First-principles data

AuLi3O (Pm-3m)
functional: DFT-PBEsol
bulk modulus: 57 GPa

zircon-type LuO4V
functional: DFT-PBEsol
bulk modulus: 147 GPa
experiment: bulk modulus 147 GPa (powder, high-pressure X-ray diffraction in methanol-ethanol)

AgCuSn (R3m)
functional: PET-MAD-S 1.6 (machine-learned potential)
bulk modulus: 83 GPa

AuCu3Sc4 (Im-3m)
functional: DFT-PBEsol
bulk modulus: 105 GPa